beta-tellurium dioxide was studied in DFT-HSE06, where its calculated band gap equals 3.42 eV. Experiment gives it an optical gap of 3.7 eV (optical absorption).
Within DFT-r2SCAN, Co2FeN3 [#44] is found to have a largest site-resolved magnetic moment of 0.99 μB, a μ_0M_s of 0.32 T and a spin polarization ratio at the Fermi energy (absolute value) of 23 %.